First-principles data

With HSE06, we obtain for trigonal BaInFeF6 (space group P3m1) a formation enthalpy of -2.90 eV/atom.
Calculations on CsKS (space group R-3m) with RS-DDH yield a theoretical smallest valence-to-conduction band gap at the same k-point of 4.220 eV.
With PBEsol, we obtain for TiPd2O6 (space group P-31m) a polycrystalline shear modulus in the Voigt-Reuss-Hill approximation of 107.3 GPa, an isotropic Young's modulus in the Voigt–Reuss–Hill (VRH) scheme of 277.6 GPa, an elastic constant C$_{11}$ of 397.5 GPa, an elastic constant C$_{12}$ of 173.4 GPa and an elastic constant C$_{13}$ of 176.3 GPa.
Calculations on Cs2RbRhF6 (space group R-3) (+2.25% shear strain between [11-20] and [0001]) with PBEsol yield a mean electronic dielectric constant ε$_{∞}$ of 2.559 and a direction-averaged n(0) of 1.600.
Calculations on HfAl2Si (space group I-4m2) with r2SCAN yield a product of resistivity and electron mean free path along the c direction of 32.95 10⁻¹⁶ Ω m².
With r2SCAN, we obtain for K$_{2}$CaSnS$_{4}$ (space group P2/m, monoclinic) a cell volume per atom of 25.2 Å³/atom.
Calculations on CdPdAu$_{6}$ (space group I4/mmm, tetragonal) (at 4 GPa) with PET-OMat-S (machine-learned potential) yield a cell volume per atom of 17.3 Å³/atom.
Calculations on ZnCd$_{2}$C$_{3}$N$_{6}$ (space group C2/m, monoclinic) (-1% biaxial strain in the (010) plane) with r2SCAN yield an ε$_{s}$ of 12.4.
Calculations on ZrPd$_{2}$Au (space group I4/mmm, tetragonal) with r2SCAN-L yield a mean density of states in a window of roughly ±0.2 eV centred on E$_{F}$ of 0.348 states/eV per atom and a ⟨v$_{F}$⟩ of 5.666 10⁵ m/s.
With r2SCAN, we obtain for BAl$_{4}$Sb$_{5}$ (space group I-4, tetragonal) (remark: without LO-TO splitting) an ω$_{max}$(Γ) of 506 1/cm.
Calculations on MoAgPt (space group I4mm, tetragonal) with rSCAN yield a mean density of states in a window of roughly ±0.2 eV centred on E$_{F}$ of 0.554 states/eV per atom and a ⟨v$_{F}$⟩ of 5.472 10⁵ m/s.
Calculations on Ag$_{2}$AlGaS$_{4}$ (space group I-4, tetragonal) with HSE06 (remark: doubtful: it includes the strain energy of another functional's geometry) yield an alloy formation enthalpy from the I-42d parent compounds AgGaS$_{2}$ and AgAlS$_{2}$ of 0.956 meV per atom.
With PBEsol, we obtain for MgPb$_{2}$Sn$_{2}$Te$_{5}$ (space group Imm2, orthorhombic) a cell volume per atom of 31.1 Å³/atom.
Calculations on As$_{3}$AlN$_{4}$ (space group R3m, rhombohedral) with r2SCAN yield a formation enthalpy of 0.19 eV/atom.
Calculations on MgS (space group R3m, rhombohedral) with r2SCAN yield a polycrystalline shear modulus in the Voigt-Reuss-Hill approximation of 21.28 GPa, an isotropic Young's modulus in the Voigt–Reuss–Hill (VRH) scheme of 57.18 GPa, an elastic constant C$_{11}$ of 92.69 GPa, an elastic constant C$_{12}$ of 50.55 GPa and an elastic constant C$_{13}$ of 41.96 GPa.
Calculations on GaAlPSb (space group P-4m2, tetragonal) (at 1.5 GPa) with PBEsol yield a minimum optical phonon frequency ω$_{min}$ at the Γ point (imaginary modes negative) of 53.41 1/cm, a lattice thermal conductivity (κ$_{xx}$ + κ$_{yy}$ + κ$_{zz}$)/3 at 300 K of 19.66 W/mK, an in-plane (⊥ c) lattice thermal conductivity at 300 K of 22.63 W/mK, a c-axis phonon thermal conductivity κ$_{ph}$ at T = 300 K of 13.74 W/mK and an average lattice thermal conductivity of the isotopically pure crystal at 300 K of 20.11 W/mK.
Calculations on CBrN (space group Pmmn, orthorhombic) (at 8 GPa) with PET-OMat-S+D3(BJ) (machine-learned potential) yield a minimum optical phonon frequency ω$_{min}$ at the Γ point (imaginary modes negative) of 93.57 1/cm.
With v2-sregTM, we obtain for PbGe (space group Cm) (on the lattice of SnGe) a mean density of states in a window of roughly ±0.2 eV centred on E$_{F}$ of 0.347 states/eV per atom.
With PBEsol, we obtain for MgCd3S3Te (space group Pmn21) (on the lattice of MgHg3S3Te) (remark: without LO-TO splitting) an ω$_{max}$(Γ) of 327 1/cm.
Calculations on Ba$_{2}$YAsO$_{6}$ (space group Fm-3m, cubic) with SOGGA yield a formation enthalpy of -2.71 eV/atom.
Calculations on Li$_{2}$HgSnSeTe$_{3}$ (space group Cm, monoclinic) with PBEsol (remark: without LO-TO splitting) yield an ω$_{max}$(Γ) of 371 1/cm.
With AK13, we obtain for InAl$_{2}$As$_{3}$ (space group Imm2, orthorhombic) (-3.6% biaxial strain in the (001) plane, other dimensions held) a theoretical smallest valence-to-conduction band gap at the same k-point of 2.508 eV.
Calculations on Al$_{6}$P$_{3}$As$_{2}$Sb (space group Pmm2, orthorhombic) (on the lattice of Ga6P3As2Sb) with LDA yield a theoretical band gap E$_{g}$ of 0.68 eV.
Calculations on CsAlC$_{2}$O$_{6}$ (space group R-3, rhombohedral) with PBEsol yield a cell volume per atom of 13.0 Å³/atom.
Calculations on TiZr$_{2}$S$_{3}$Se$_{3}$ (space group P3m1, trigonal) with HSE06+D3(BJ) (remark: without LO-TO splitting) yield an ω$_{max}$(Γ) of 362 1/cm.
With N12, we obtain for LiCdIrH$_{6}$ (space group F-43m, cubic) a K$_{0}$ of 66 GPa.
With HSE06, we obtain for LiNi$_{2}$P$_{2}$ (space group Fmmm, orthorhombic) a theoretical band gap E$_{g}$ of 0.00 eV.
With M06-SX, we obtain for rock-salt InP (-0.75% uniaxial strain along [111]) a cell volume per atom of 20.2 Å³/atom. As measured, unstrained InP (F-43m) has a volume of 25.41 Å³/atom (diffraction).
With HSE06, we obtain for Fe$_{4}$HfSi$_{3}$ (space group P4/mmm, tetragonal) (-1% biaxial strain in the (001) plane) a cell volume per atom of 11.1 Å³/atom.
Calculations on HfRh4Zn2Si (space group P4/mmm) with PET-MAD-S 1.6 (machine-learned potential) yield a formation enthalpy of -0.81 eV/atom.
Calculations on CrAlS$_{3}$ (space group Cmc2$_{1}$, orthorhombic) with HSE06 yield a total magnetic moment per atom of 0.60 μ_B/atom.
With HISS, we obtain for RuIn3 (space group P42/mnm) (+2.4% uniaxial strain along [110], other dimensions held) a theoretical smallest valence-to-conduction band gap at the same k-point of 1.119 eV, a strain energy per atom of 7.347 meV per atom and a uniaxial stress σ (positive in tension) of 4.343 GPa.